DFT results

[r²SCAN] PtHg2 (P4/mmm): formation energy = -0.11 eV/atom [experiment: formation enthalpy -44.4 kJ/mol (quoted)]
[LAK] NaV2O4 (C2/c): formation energy = -2.56 eV/atom